Simulation summary

With r2SCAN meta-GGA, we obtain for orthorhombic TaVO₅ [Pnma] a mean atomic volume of 16 A^3/atom. In the lab, it shows a volume of 16.19 Å³/atom (diffraction).
Calculations on tetragonal BaLaAl₆ [P4/nmm] with r2SCAN meta-GGA (remark: the magnetic order is undecided) yield a largest site-resolved magnetic moment of 0.21 μB, a volume magnetization μ0M of 0.00 T, an absolute spin polarisation at the Fermi level of 0.0 % and a ferromagnetic stabilization energy relative to the lowest competing magnetic order of -2 meV per magnetic atom.
With r2SCAN+rVV10, we obtain for NaLaTe2 [R-3m] a ΔHf of -1.6 eV per atom.
Calculations on the (110) facet of monoclinic Rb₄In₂O₃ [C2/m] with DD-RSH-CAM, with the vacuum from r2SCAN+rVV10 yield an E_vac − E_VBM (DD-RSH-CAM) of 2.28 eV and an electron affinity (EA) from the DD-RSH-CAM hybrid functional of 0.23 eV.
Calculations on orthorhombic CsBaRh₄Ge₄ [Cmmm] with r2SCAN meta-GGA yield a magnetic moment per atom of 0.0 μB/atom.
With r2SCAN meta-GGA, we obtain for monoclinic Ca₂AlTaO₆ [P2₁/c] a self-trapping energy of the hole polaron of 0.60 eV and a hole polaron level above the VBM of 1.72 eV.
Calculations on GaSb, doped with 10^18.87 cm⁻³ Be, grown at 680 °C with anion share 0.8 with VASP (PBEsol with hybrid band edges) (remark: in holes, at the solubility limit) yield a log₁₀(doping limit/cm⁻³) of 20.02.
With HSE06 hybrid DFT, we obtain for KYTiO4 [P-421m] a theoretical band-gap energy of 4.1 eV.
With r2SCAN meta-GGA, we obtain for trigonal BiCuS₂ [P3m1] a ρ of 6.48 g/cm³ and an E_coh per atom of 3.36 eV per atom. As measured, BiCuS2 (emplectite, Pnma) has a density of 6.38 g/cm³.
With r2SCAN meta-GGA, we obtain for the (100) facet of Ir3Ge7-type Mo₃Sb₇ a workfunction of 4.7 eV.
With HSE06 hybrid DFT, we obtain for AgAuS2 [C2/m] a theoretical Eg (direct) of 1.64 eV and a theoretical fundamental gap including spin–orbit effects of 0.70 eV.
With HSE06 hybrid DFT, we obtain for tetragonal Ba₃SiO₅ [I4/mcm] a theoretical band-gap energy of 5.0 eV.
Calculations on tetragonal ScIn₂ [I4₁/amd] with r2SCAN meta-GGA yield a ΔHf of -0.5 eV per atom.
With vdW-DF-cx, we obtain for monoclinic Cd(BF₄)I [C2] a theoretical Eg (direct) of 2.82 eV.
Calculations on monoclinic Nd₄N₂Se₃ [C2/m] with HSE06 hybrid DFT (remark: 4f levels left out) yield a theoretical band-gap energy of 2.0 eV.
With r2SCAN+rVV10, we obtain for orthorhombic NbO₂I [Pnma] a ΔHf of -2.2 eV per atom.